Simulation summary

Q: What does DFT-PBE give for GeSiN<sub>2</sub>O(100) (P2<sub>1</sub>) (film thickness 4.8 Å) (remark: doubtful: it includes the strain energy of another functional's geometry)?
A: The surface energy is 1.58 J/m².

Task: estimate the DFT-PBEsol result for the (110) surface of GeSiO4 (C2221) (5.0 Å film).
Answer: ionization potential 8.46 eV

Q: What does rev-vdW-DF2 give for W<sub>Se</sub><sup>×</sup> (next to 3 W) in ordered W<sub>0.5</sub>Mo<sub>0.5</sub>Se<sub>2</sub> (P-6m2) (24 atoms per supercell)?
A: The mean outward shift of the defect site's first shell of neighbours is -0.159 Å and the largest shift of a host atom is 0.159 Å.

Q: What does DFT-PBEsol give for HfThSi<sub>2</sub>O<sub>8</sub> (I-4m2)?
A: The mean electronic relative permittivity is 3.887, the long-wavelength refractive index (mean over directions) is 1.972 and the birefringence (extraordinary less ordinary index) is 0.060.

Q: What does DFT (LDA) give for a sheet of alpha-GeSe (Pnma) (1 layer)?
A: The electron affinity is 3.95 eV.
In experiments on GeSe (Pnma), the electron affinity is 4.27 eV (ionisation energy less the band gap).

Q: What does PET-OMat-S (machine-learned potential) give for the (010) surface of NiAuSn8 (C222) (17.1 Å film)?
A: The surface energy is 0.29 J/m².

Task: estimate the hybrid DFT (HSE06) result for a film, in (001) orientation, of ScN (t ≈ 11 Å, outermost Sc atoms replaced with In).
Answer: ionization potential 4.36 eV

Q: What does rVV10+U give for CsRbNi<sub>2</sub>Cl<sub>6</sub> (P-6m2)?
A: The largest spin moment on one atom is 1.648 μB.

Q: What does PET-OMat-S (machine-learned potential) give for MnFeCoPd<sub>3</sub>Ni<sub>6</sub> (Pm)?
A: The volume is 12.3 Å³ per atom.

Q: What does PBE+D3 give for the (11-20) surface of CdZnSeTe (R3m) (4.4 Å film) (remark: doubtful: it includes the strain energy of another functional's geometry)?
A: The surface energy is 0.37 J/m².

Q: What does DFT (r2SCAN) give for P<sub>S</sub> (site 2 of 4) in W<sub>3</sub>MoS<sub>4</sub>Te<sub>4</sub> (Pm) (site fraction 1/8)?
A: The density of states within about 0.4 eV of the Fermi level is 0.235 states/eV per atom.

Task: estimate the mBJ result for Pb<sub>3</sub>S<sub>2</sub>Se (I4/mmm).
Answer: calculated widest gap near the Fermi level 1.102 eV and calculated gap between filled and empty levels 1.102 eV

Task: estimate the HSE06@PBE result for SnGeSeTe(11-20) (R3m) (film thickness 8.4 Å).
Answer: electron affinity 3.82 eV

Task: estimate the PBE+D3(BJ) result for Zr<sub>2</sub>Sn<sub>2</sub>SSe<sub>7</sub> (Cm).
Answer: energy of formation -0.82 eV per atom

Task: estimate the DFT-PBEsol result for a neutral Se vacancy (site 2 of 5) in HfZr4Se10 (R-3m) (45-atom cell).
Answer: mean outward shift of the defect site's first shell of neighbours 0.015 Å and largest shift of a host atom 0.435 Å

Q: What does optB88-vdW give for V<sub>Zn</sub><sup>×</sup> in spinel ZnAl<sub>2</sub>S<sub>4</sub> (28-atom cell, chemical potentials of the pure elements) (remark: doubtful: it includes the strain energy of another functional's geometry)?
A: The defect formation energy is 3.53 eV.

Task: estimate the DFT-PBEsol result for an atomically thin sheet of NbMoS<sub>4</sub> (Cm) (layer number N = 1) (remark: doubtful: it includes the strain energy of another functional's geometry).
Answer: energy of formation -1.06 eV per atom

Q: What does revPBE+D3(BJ) give for Cd<sub>2</sub>AsCl(11-20) (P3m1) (film thickness 8.9 Å) (remark: doubtful: it includes the strain energy of another functional's geometry)?
A: The surface energy is 0.37 J/m².

Q: What does DFT-PBEsol give for Ti<sub>3</sub>CN<sub>2</sub>(10-10) (P-3m1) (film thickness 7.9 Å)?
A: The density of states within about 0.2 eV of the Fermi level is 0.410 states/eV per atom.

Q: What does r2SCAN+D3(BJ) give for Te<sub>As</sub> (site 2 of 2) in Al<sub>6</sub>As<sub>4</sub>SbP (C222) (12.5% Te-doped)?
A: The calculated widest gap near the Fermi level is 1.354 eV and the calculated gap between filled and empty levels is 0.000 eV.

Task: estimate the HSE06@PBE result for an atomically thin sheet of orthorhombic SiP<sub>2</sub> (Pbam) (thickness of 2 layers).
Answer: calculated band gap 2.06 eV
Experimentally, bulk SiP2 (Pbam) has an optical gap of 1.89 eV (300 K, optical absorption).

Task: estimate the PBE+D3(BJ) result for the (110) surface plane of orthorhombic tridymite (SiO<sub>2</sub>) (C222<sub>1</sub>) (film thickness 13.2 Å).
Answer: ionization potential 6.53 eV
Measurements on SiO2 (amorphous) find an ionisation energy of 9.4 eV.

Task: estimate the r2SCAN+rVV10 result for Ag<sub>3</sub>In<sub>4</sub>Bi (Pm).
Answer: volume 23.4 Å³ per atom

Task: estimate the DFT-PBEsol result for NaZnSb(100) (P4/nmm) (film thickness 8.8 Å).
Answer: electron affinity 3.23 eV

Q: What does DFT-PBEsol give for P<sub>i</sub><sup>×</sup> in NbP (P-6m2) (36 atoms per supercell)?
A: The largest shift of a host atom is 0.279 Å.

Q: What does PET-MAD-S 1.6 (machine-learned potential) give for a neutral Sn vacancy (site 3 of 4) in SiSn (P1) (32-atom cell, Si-rich)?
A: The defect formation energy is 1.37 eV.

Q: What does DFT-PBEsol give for Sb<sub>2</sub>Te<sub>3</sub>(100) (Immm) (film thickness 8.6 Å)?
A: The work function is 4.40 eV.
In experiments on Sb2Te3 (R-3m), the work function is 4.45 eV.

Q: What does DFT (r2SCAN) give for Pd(110) (Fm-3m) (film thickness 9.6 Å) (remark: doubtful: the average over energy may be far from the value at the Fermi level itself, and can even change the other way)?
A: The density of states within about 0.2 eV of the Fermi level is 2.105 states/eV per atom.

Q: What does DFT (r2SCAN) give for Ag<sub>Ti</sub> (6-fold site) in ordered Zr<sub>0.5</sub>Ti<sub>0.5</sub>Cu (Cm) (25% Ag-doped)?
A: The density of states within about 0.4 eV of the Fermi level is 0.870 states/eV per atom.

Q: What does r2SCAN+rVV10 give for K substituting for Sr in Sr2NiTeO6 (I4/m) (1 in 10) (remark: not the ground state; doubtful: the moment doesn't fit the electron count, so bands are partly filled on this k-mesh)?
A: The net spin moment of the cell is 10.85 μB and the largest spin moment on one atom is 1.736 μB.

Task: estimate the DFT (LDA) result for an atomically thin sheet of TiS<sub>2</sub> (P6<sub>3</sub>/mmc) (thickness of 3 layers).
Answer: work function 6.23 eV

Task: estimate the PET-OMat-S (machine-learned potential) result for Ni<sub>3</sub>RuSi<sub>8</sub> (Pm-3m).
Answer: shear modulus (Hill average) 42.22 GPa, Young's modulus (Hill average) 116.2 GPa, highest zone-centre vibration of the computed cell 421.1 cm⁻¹ and energy of mixing from NiSi2 and RuSi2 in the Fm-3m structure -35.94 meV/atom